carbon ditelluride (Cmce) | r2SCAN+D4 | volume per atom: 34.6 Å3/atom
tantalum (Fd-3m) | revTPSS | volume per atom: 18.3 Å3/atom; vs measured: Ta (P-421m): volume = 18.41 Å³/atom (diffraction)
SnSiO4 (P312), P312 order with 12% unlike pairs | rigid-ion Morse (force field) | volume per atom: 20.2 Å3/atom
orpiment (As2S3) (P21/c), -3.6% uniaxial strain along [001] | MACE-MPA-0+D3(BJ) (machine-learned potential) (remark: doubtful: it relaxed to a cell whose proportions differ from the given one's by over 8%) | volume per atom: 22.5 Å3/atom; vs measured: unstrained As2S3 (P21/c): volume = 23.38 Å³/atom (diffraction)
Mo2FeGaN (P4/mmm) | PBEsol | volume per atom: 12.4 Å3/atom
Sr5PbS6 (strontium lead sulfide) (P-31m) | r2SCAN0 | volume per atom: 27.6 Å3/atom
RbCoBiCl6 (P312), spins alternating (10-11) planes | r²SCAN | volume per atom: 31.5 Å3/atom
ScRhNiSn intermetallic (F-43m) | BEEF-vdW | volume per atom: 16.4 Å3/atom
Y3Mg4Al2 (C2/m) | PET-OMat-S (machine-learned potential) | volume per atom: 24.4 Å3/atom
ordered MgCd0.25Hg0.75LaIn (P-43m) | r²SCAN | volume per atom: 26.2 Å3/atom
Ni9AlSn2 (P4/mmm) | N12 | volume per atom: 12.0 Å3/atom
C5H12N2S (P21/c), P = 1 GPa | MACE-MPA-0+D3(BJ) (machine-learned potential) | volume per atom: 9.1 Å3/atom; vs measured: C5H12N2S (P21/c) at ambient pressure: volume = 9.82 Å³/atom (293 K, diffraction)
Ca2RuCoSn4 intermetallic (Amm2), (001) in-plane biaxial strain of +0.5% | r²SCAN | volume per atom: 21.8 Å3/atom
Co5Al4 (I4/mmm), -3% biaxial strain in the (001) plane | PBEsol | volume per atom: 11.5 Å3/atom
CaLaAg2Pb2 intermetallic (P-3m1) | MACE-MPA-0 (machine-learned potential) | volume per atom: 27.1 Å3/atom
MnFe2In3 intermetallic (Cmmm) | PET-OMat-S (machine-learned potential) | volume per atom: 17.1 Å3/atom
Be4CdSe2Te3 (R3m) | r²SCAN | volume per atom: 22.7 Å3/atom
Au2Cu2O3 (gold copper oxide) (I41/amd) | PBEsol (remark: doubtful) | volume per atom: 13.1 Å3/atom
Cu2ZnGeS3Te (Cm), P1 configuration, 50% heteroatomic pairs | PBEsol | volume per atom: 20.0 Å3/atom
Mg3Y3RhAgZn (P-6) | PBEsol | volume per atom: 21.7 Å3/atom
Rh21PdPt2 intermetallic (Immm) | r²SCAN | volume per atom: 13.9 Å3/atom
Au2LiSb (P4/mmm) | r²SCAN | volume per atom: 18.8 Å3/atom
RuRh3Al4 (P4/mmm) | PBEsol | volume per atom: 13.1 Å3/atom
VCo2Si3 (vanadium cobalt silicide) (R3m), +0.5% uniaxial strain parallel to [0001] | PBEsol | volume per atom: 12.8 Å3/atom
MgAg6Al intermetallic (P4/mmm) | r²SCAN | volume per atom: 17.0 Å3/atom
ordered Mg0.25Zn0.5Hg0.25Te (I-4) | PET-MAD-S 1.6+D3(BJ) (machine-learned potential) | volume per atom: 30.8 Å3/atom
Ti5Mg2 intermetallic (C2/m) | PET-OMat-S (machine-learned potential) | volume per atom: 18.2 Å3/atom
ordered ZrSnS2.5Se1.5 (P3m1), P = 2 GPa | rev-vdW-DF2 | volume per atom: 22.5 Å3/atom
ordered Cd0.25Hg0.75Te (Pmn21), (001) in-plane biaxial strain of -2.25% | r²SCAN | volume per atom: 34.6 Å3/atom
fcc xenon (Fm-3m) | rVV10 | volume per atom: 53.8 Å3/atom
ordered CuGaSe0.5Te1.5 (Cm) | PET-MAD-S 1.6 (machine-learned potential) | volume per atom: 26.1 Å3/atom
PdMoO4 (palladium molybdenum oxide) (P2/c) | PBEsol | volume per atom: 11.1 Å3/atom